DFT results

formula & space group & case & lab value & theory & result \\
\hline
MoTcRh2 & I-4m2 & - & - & GGA-PBEsol & volume 14 Å³/atom \\
CaAuAs & P63/mmc & temperature: 300, doping: 20 & - & a constant relaxation time in r2SCAN with spin-orbit coupling & Seebeck coefficient with 10²⁰ electrons per cm³ at 300 K from the bands alone -27 μV/K; Seebeck coefficient with 10²⁰ holes per cm³ at 300 K from the bands alone 20 μV/K \\
Pd5Ga3 & Pbam & - & volume 14.35 Å³/atom (diffraction) & PBEsol, at 300 K with vibrations & volume at 300 K with vibrations by PBEsol 14.49 Å³ per atom \\
CaMgC3P & R-3m & - & - & r2SCAN+rVV10 & volume 15 Å³/atom \\
NaSbBr4 & Pnna & - & - & r2SCAN+rVV10 with independent particles and HSE06's gap, where absorption reaches 1 per μm & photon energy at which absorption reaches 1 per μm 3.32 eV \\
KCdBS3 & P1 & - & - & r²SCAN & net moment 0.0 μB/atom \\
BaPb2I6 & P-31m & - & - & r2SCAN+rVV10 & density 5.32 g/cm³; energy above competing phases 40 meV/atom; cohesive energy 3.05 eV/atom \\
La2PdSn4 & Amm2 & - & - & r²SCAN & plasma energy in r2SCAN 3.59 eV; resistivity at 300 K of a square wire 8 nm wide in r2SCAN 58.6 μΩ cm; phonon-limited resistivity at 77 K by Ziman's formula in r2SCAN 10.49 μΩ cm; rise of the phonon-limited resistivity with temperature at 300 K in r2SCAN 0.34 % per K; Drude lifetime of the electrons at 300 K 7.8 fs; ratio of the highest to the lowest resistivity by direction in r2SCAN 2.54 \\